DFT results

When InSbO2 [R-3m] is calculated with r²SCAN, the enthalpy of formation is -1.32 eV atom⁻¹.

We ran r²SCAN on the Mg-Sc-Rh compound MgScRh₄ [F4̄3m, cubic] and found that its enthalpy of formation is -0.53 eV atom⁻¹.

We ran r2SCAN+D3(BJ) on Zr₄HfS₃Se₇ [P3m1, trigonal] (ε_[112̄0] = +3%, uniaxial) and found that its mean lateral strain ε_lat is -0.599 %.

When Ga₄P₂AsSb [P3m1, trigonal] (ε_[11̄00] = -1%, uniaxial) is calculated with PET-OMat-S (machine-learned potential) (remark: without LO-TO splitting), the highest Γ-point phonon frequency is 343 cm⁻¹.

When Ru5Cu [P-6m2] is calculated with WC, the electronic density of states near the Fermi level (within about 0.2 eV) is 0.853 states/eV per atom.

We ran HSEsol on Ti8Fe3Ni [P422] and found that its computed band gap Eg is 0.00 eV.

When BaSrZn₂Ge₂ (barium strontium zinc germanide) [P3̄m1, trigonal] is calculated with HSE, the electronic density of states near the Fermi level (within about 0.2 eV) is 0.144 states/eV per atom.

We ran GGA-PBEsol on Ti₆Hf₃CN₂ [C2/m, monoclinic] and found that its electronic density of states near the Fermi level (within about 0.4 eV) is 0.656 states/eV per atom, its modulus of rigidity (Hill average) is 89.13 GPa, its aggregate Young's modulus Y (VRH) is 223.2 GPa, its maximum phonon frequency at Γ (simulation cell) is 685.6 cm⁻¹, its Hill-averaged Poisson ratio is 0.252 and its isotropic aggregate VP is 5.754 km/s.

We ran rev-vdW-DF2 on Zr₂CO [P4/mmm, tetragonal] and found that its computed band gap Eg is 0.00 eV.

We ran HSE on the Au-Sn compound Au₂Sn [I4/mmm, tetragonal] (remark: doubtful) and found that its mean Fermi velocity ⟨vF⟩ is 12.79 10⁵ m/s.

We ran r²SCAN on the V-Fe-Al-Pb compound VFe₄AlPb₂ [R3̄m, rhombohedral] and found that its ρ_calc is 10.86 g cm⁻³, its average nearest-neighbor distance is 2.592 Å, its unit-cell parameter a is 4.248 Å, its lattice parameter c is 21.01 Å and its ⟨dNN⟩ (Pb site, 8-fold coordination) is 2.610 Å.

When InAlCl6 [C2] (-0.5% biaxial strain in the (001) plane) is calculated with r2SCAN+D3(BJ), the minimum optical phonon frequency ω_min at the Γ point (imaginary modes negative) is 84.52 cm⁻¹.

When HgAl₂Se₄ (mercury aluminum selenide) [P4̄2m, tetragonal] is calculated with PET-OMat-S (machine-learned potential), the minimum optical phonon frequency ω_min at the Γ point (imaginary modes negative) is 35.36 cm⁻¹.

When BaLaZr₂O₆ (barium lanthanum zirconium oxide) [P4/mmm, tetragonal] is calculated with MACE-MPA-0 (machine-learned potential), the compression modulus is 158 GPa.

When the V-Ir compound VIr₅ [P4/mmm, tetragonal] is calculated with GGA-PBEsol, the enthalpy of formation is -0.18 eV atom⁻¹.

We ran r²SCAN on Rb2PtSe2 [Immm] (+1.2% biaxial strain in the (100) plane) and found that its cell volume per atom is 30.1 Å3/atom.

When the Ni-Cu compound NiCu [Amm2, orthorhombic] (with the lattice vectors of RhCu) is calculated with PBEsol+DMFT, the long-time d-shell moment in the paramagnet (maximum over sites) is 0.420 μ_B, the max. instantaneous d moment is 1.025 μ_B and the quasiparticle mass enhancement factor m*/mb is 2.764.

When ZrHfCN [Pmma, orthorhombic] is calculated with r²SCAN, the cell volume per atom is 12.3 Å3/atom.

When CsLaTi₂O₆ (cesium lanthanum titanium oxide) [C2/m, monoclinic] is calculated with GGA-PBEsol (remark: without LO-TO splitting), the highest Γ-point phonon frequency is 804 cm⁻¹.

When HfAu2 [I4/mmm] is calculated with DFT-LDA, the electronic density of states near the Fermi level (within about 0.2 eV) is 0.470 states/eV per atom and the mean Fermi velocity ⟨vF⟩ is 3.013 10⁵ m/s.

When alpha-cristobalite silicon(IV) oxide is calculated with GGA-PBEsol, the modulus of rigidity (Hill average) is 39.78 GPa, the aggregate Young's modulus Y (VRH) is 61.47 GPa, the c11 is 52.49 GPa, the c12 is 3.11 GPa and the c13 is -7.00 GPa. As measured, it has a shear modulus of 39.1 GPa (single crystal, Brillouin scattering), a Young's modulus of 65.17 GPa (α-cristobalite, 298 K, isotropic aggregate average from single-crystal elastic constants), a C11 of 59.4 GPa (Brillouin scattering), a C12 of 3.8 GPa (single crystal, Brillouin scattering) and a C13 of -4.4 GPa (Brillouin scattering).

We ran GGA-PBEsol on Al2Cu [I41/amd] and found that its cell volume per atom is 14.8 Å3/atom. When Al2Cu (I4/mcm) is measured, the volume is 14.96 Å³/atom (diffraction).

We ran r²SCAN on the Mg-Au-In compound Mg₃Au₂In [P4/mmm, tetragonal] and found that its electrical resistivity at 300 K is 7.8 micro-ohm cm.

When LiTaOsGe (lithium tantalum osmium germanide) [F4̄3m, cubic] is calculated with PET-OMat-S (machine-learned potential), the enthalpy of formation is -0.35 eV atom⁻¹.